Simulation summary

rhombohedral Bi3SbSeTe5 (R3m) / r²SCAN+D4 (remark: doubtful: it includes the strain energy of another functional's geometry) / heat of formation: -0.25 eV per atom
orthorhombic MoAs (Cmcm) / mBEEF (remark: doubtful: it includes the strain energy of another functional's geometry) / heat of formation: -0.18 eV per atom
orthorhombic CdSiAs2 (Amm2) / hybrid DFT (HSE06) (remark: doubtful: it includes the strain energy of another functional's geometry) / heat of formation: -0.04 eV per atom [measured: CdSiAs2 (I-42d): formation enthalpy -74.5 kJ/mol]
cubic HoGa2 (Fd-3m) / DFT-PBEsol / heat of formation: -0.53 eV per atom
TiMoCo4Ag2 (P-4m2) / DFT (LDA) (remark: doubtful: it includes the strain energy of another functional's geometry) / heat of formation: 0.15 eV per atom
trigonal K2RuCl6 (P-3m1) / GAM / heat of formation: -1.15 eV per atom
trigonal ZrNbSe2Te2 (P3m1) / rVV10 / heat of formation: -0.79 eV per atom
trigonal Ga9In3N2 (P-3m1) / DFT-PBEsol / heat of formation: 0.14 eV per atom
MnCo5Ga2 (I4/mmm) / MS-PBEl (remark: doubtful: it includes the strain energy of another functional's geometry) / heat of formation: -0.22 eV per atom
tetragonal NbTaGe (I4/mmm) / DFT-PBEsol / heat of formation: -0.36 eV per atom
trigonal Sc2In3YP6 (P3m1) / DFT (r2SCAN) (remark: doubtful) / heat of formation: -0.84 eV per atom
tetragonal BaLaAlO4 (I4mm) / WC / heat of formation: -3.14 eV per atom
tetragonal RuMo2SiN2 (P4mm) / DFT (r2SCAN) / heat of formation: -0.26 eV per atom
orthorhombic HgPb2SnS4 (Cmmm) / DFT-PBEsol / heat of formation: -0.38 eV per atom
monoclinic Cd3Zn3SSe5 (Cm) / DFT-PBEsol / heat of formation: -0.62 eV per atom
cubic TaTi2 (Fd-3m) / MS-B86bl / heat of formation: 0.22 eV per atom
triclinic H3CdSBr3 (P1) / rev-vdW-DF2 / heat of formation: -0.55 eV per atom
Pb4Hg4Se2Te3S3 (Pm) / DFT-PBEsol / heat of formation: -0.24 eV per atom
orthorhombic Sr4La4Sb3As (Amm2) / hybrid DFT (HSE06) (remark: doubtful: it includes the strain energy of another functional's geometry) / heat of formation: -1.01 eV per atom
Ta2Cu3 (I4/mmm) / PET-OMat-S (machine-learned potential) / heat of formation: 0.11 eV per atom
tetragonal Pb4CdSeTe4 (I4/mmm) / vdW-DF-cx (remark: doubtful: it includes the strain energy of another functional's geometry) / heat of formation: -0.35 eV per atom
orthorhombic CaCrO4 (Imma) / LAK (remark: doubtful: it includes the strain energy of another functional's geometry) / heat of formation: -2.45 eV per atom [measured: CaCrO4 (I41/amd): formation enthalpy -2.422 eV/atom (powder, 298 K, solid/gas equilibrium)]
orthorhombic K2Au2TiTe4 (C222) / DFT (r2SCAN) / heat of formation: -0.73 eV per atom
orthorhombic PbSn3TeSe3 (Amm2) / MS-PBEl (remark: doubtful: it includes the strain energy of another functional's geometry) / heat of formation: -0.34 eV per atom